Computed values

[PBEsol] monoclinic Rb2AuCuTe2 (space group C2/m): formation energy = -0.56 eV/atom
[HISS] fluorite-type PtAl2: volume = 17.1 Å³/atom; vs experiment: volume 17.20 Å³/atom (diffraction)
[HSE06] hexagonal W2N (space group P6_3/mmc), (10-10) biaxial strain, ε = +4.5%: lowest optical phonon at the zone centre (negative if imaginary) = 48.29 cm⁻¹
[LDA] tetragonal CdBeSe2 (space group I-42d): volume = 21.0 Å³/atom
[PBEsol] MnIrTe (space group F-43m): net magnetic moment = 1.33 μB/atom
[r2SCAN] orthorhombic Ir6Zn3Al2Ga (space group Immm), applied [001]–[010] shear of +1.2%: mean distance to the nearest neighbour = 2.578 Å, shortest distance from Zn to its first shell of neighbours = 2.571 Å, longest distance from Zn to its first shell of neighbours = 2.626 Å
[HSE06] trigonal Ga2AlPSb2 (space group P3m1), (10-10) biaxial strain, ε = +1%: volume = 26.5 Å³/atom
[PET-MAD-S 1.6 (machine-learned potential)] FeSi-type RuSi (space group P2_13), (111) biaxial strain, ε = -1%: lowest optical phonon at the zone centre (negative if imaginary) = 133.6 cm⁻¹